Calculated properties

According to MS2, CsHoZnTe3 (Cmcm, #63) has a unit cell dimension a of 4.364 Å, a cell parameter along the b axis of 17.123 Å and a unit-cell parameter c of 11.543 Å. Measurements on it find a = 4.376, b = 16.721, c = 11.582 Å (153 K, diffraction, on the paper's own axes).
According to PBE+D3, ErVO4 (I41/amd) has a unit cell dimension a of 7.083 Å and a unit-cell parameter c of 6.249 Å. As measured, it has a = 7.103, c = 6.305 Å (zircon).